1. Pb3O4 (space group P42/mbc): r2SCANh average volume per atom 19 Å³ per atom; vs experiment: volume = 18.20 Å³/atom (293 K, diffraction)
2. potassium niobate (space group Pm3̄m, cubic): r2SCAN+rVV10 average volume per atom 13 Å³ per atom; vs experiment: KNbO3 (P4mm): volume = 12.98 Å³/atom (diffraction)
3. 1T-nickel ditelluride: OFR2 average volume per atom 22 Å³ per atom; vs experiment: volume = 22.94 Å³/atom (diffraction)
4. cesium cadmium telluride (Cs₂Cd₃Te₄) (space group Ibam, orthorhombic): RPBE average volume per atom 44 Å³ per atom; vs experiment: volume = 37.08 Å³/atom (diffraction)
5. europium (space group Im3̄m, cubic): B3LYP average volume per atom 50 Å³ per atom
6. Cs₂ZnGe₃S₈ (space group P2₁/c, monoclinic): rVV10 (remark: it relaxed far from the starting structure) average volume per atom 27 Å³ per atom; vs experiment: volume = 27.55 Å³/atom (293 K, diffraction)
7. shcherbinaite (vanadium pentoxide): optB86b-vdW average volume per atom 13 Å³ per atom; vs experiment: volume = 12.91 Å³/atom (diffraction)
8. monoclinic cesium dihydrogen phosphate (space group P2₁/m, monoclinic): HSE average volume per atom 15 Å³ per atom; vs experiment: volume = 14.67 Å³/atom (diffraction)
9. monazite europium phosphate: vdW-DF2 average volume per atom 13 Å³ per atom; vs experiment: volume = 11.57 Å³/atom (diffraction)
10. Ba3Bi2TeO9 (space group P-3c1): AM05 average volume per atom 16 Å³ per atom; vs experiment: volume = 16.41 Å³/atom (diffraction)
11. tugarinovite (molybdenum dioxide): r²SCAN average volume per atom 11 Å³ per atom; vs experiment: volume = 10.96 Å³/atom (diffraction)
12. barium indium selenide (Ba₂In₂Se₅) (space group Pbca, orthorhombic): revTPSS average volume per atom 31 Å³ per atom; vs experiment: volume = 30.57 Å³/atom (diffraction)
13. Li2MoO3(TeO3) (space group P21/c): r2SCAN+D4 average volume per atom 12 Å³ per atom; vs experiment: volume = 12.17 Å³/atom (293 K, diffraction)
14. tricalcium tungstate (space group P2₁/c, monoclinic): r2SCAN+rVV10 average volume per atom 13 Å³ per atom; vs experiment: volume = 12.91 Å³/atom (diffraction)
15. orthorhombic potassium cyanide (space group Pmmn, orthorhombic): GGA-PBEsol average volume per atom 22 Å³ per atom
16. laurite (ruthenium disulfide): HSE06+D3 average volume per atom 14 Å³ per atom; vs experiment: volume = 14.72 Å³/atom (diffraction)
17. Cs2SnP2Se6 (space group P21/c): r2SCAN0 average volume per atom 35 Å³ per atom; vs experiment: volume = 32.97 Å³/atom (293 K, diffraction)
18. CsLaP₄O₁₂ (space group P2₁, monoclinic): optB88-vdW average volume per atom 16 Å³ per atom; vs experiment: volume = 16.23 Å³/atom (293 K, diffraction)
19. cubic CaTiO3 (space group Pm-3m): r2SCAN+D4 average volume per atom 11 Å³ per atom; vs experiment: CaTiO3 (Pnma): volume = 11.17 Å³/atom (diffraction)
20. C14 ScFe2 (space group P63/mmc): r2SCAN+D4 average volume per atom 14 Å³ per atom; vs experiment: ScFe2 (Fd-3m): volume = 14.53 Å³/atom (diffraction)
21. chromium(III) sulfate (space group R3̄, rhombohedral): r²SCAN average volume per atom 12 Å³ per atom; vs experiment: volume = 12.30 Å³/atom (diffraction)
22. Heusler Co₂TiAl: r²SCAN average volume per atom 12 Å³ per atom
23. rutile-type cobalt(II) fluoride: BEEF-vdW average volume per atom 12 Å³ per atom; vs experiment: volume = 11.68 Å³/atom (diffraction)
24. D023 ZrAl3 (space group I4/mmm): revTPSS average volume per atom 17 Å³ per atom; vs experiment: volume = 17.26 Å³/atom (diffraction)
25. La3CuO2S3 (space group Pnma): HSE average volume per atom 19 Å³ per atom; vs experiment: volume = 19.20 Å³/atom (diffraction)
26. K2CuNbS4 (space group Fddd): r²SCAN average volume per atom 27 Å³ per atom; vs experiment: volume = 26.50 Å³/atom (diffraction)
27. intermetallic LaCu₂ (space group P6/mmm, hexagonal): r2SCAN+D4 average volume per atom 20 Å³ per atom; vs experiment: volume = 20.76 Å³/atom (diffraction)
28. β-ruthenium tetraphosphide (space group P1̄, triclinic): OFR2 average volume per atom 16 Å³ per atom; vs experiment: volume = 15.44 Å³/atom (diffraction)
29. 1T-platinum disulfide (space group P3̄m1, trigonal): HSEsol average volume per atom 20 Å³ per atom; vs experiment: volume = 18.26 Å³/atom (diffraction)
30. cubic RbBH4 (space group F-43m): HSE average volume per atom 14 Å³ per atom
31. perovskite KNiF3 (space group Pm-3m): rVV10 average volume per atom 13 Å³ per atom
32. C40 tantalum disilicide (space group P6₄22, hexagonal): GGA-PBEsol average volume per atom 14 Å³ per atom; vs experiment: volume = 14.47 Å³/atom (diffraction)